DFT results

Within r²SCAN-L, beta-MoB is found to have an average volume per atom of 10 Å³/atom. In experiments on MoB (I41/amd), the volume is 10.23 Å³/atom (diffraction). rhombohedral Zn2CdMg2Te5 (R3m) was studied in PBEsol0, where its average volume per atom equals 31 Å³/atom. Within vdW-DF3-opt1, orthorhombic AgRb2F3 (Immm) is found to have an average volume per atom of 19 Å³/atom. Within HSE06, HfAuAl (F-43m) is found to have an average volume per atom of 20 Å³/atom.